DFT results

[EAM (force field)] CoW7 (space group Cmmm): bulk modulus K = 264 GPa
[MACE-MPA-0 (machine-learned potential)] Ge2N2O (space group Imm2): bulk modulus K = 75 GPa
[PET-OMat-S (machine-learned potential)] CoGePd5Si2 (space group Amm2): bulk modulus K = 159 GPa
[PET-OMat-S (machine-learned potential)] ScGa2N3 (space group P3m1): bulk modulus K = 149 GPa
[DFT-PBEsol] CSi2 (space group Cm): bulk modulus K = 142 GPa
[GFN1-xTB (tight binding)] AlP (space group P-6m2): bulk modulus K = 79 GPa [measured: AlP (F-43m): bulk modulus 95 GPa]
[MACE-MPA-0 (machine-learned potential)] HfO6Si2 (space group C2/c): bulk modulus K = 95 GPa
[DFT (LDA)] As2In3P (space group Imm2): bulk modulus K = 63 GPa
[PET-OMat-S (machine-learned potential)] C4TaZr3 (space group Pm-3m): bulk modulus K = 239 GPa
[AM05] B1 PbSe: bulk modulus K = 51 GPa [measured: bulk modulus 47.9 GPa (rock salt, 298 K, high-pressure neutron powder diffraction)]
[SevenNet-l3i5 (machine-learned potential)] Mo2NbSe4 (space group C2/m): bulk modulus K = 71 GPa
[PET-OMat-S (machine-learned potential)] Au2In3Al (space group Cmmm): bulk modulus K = 66 GPa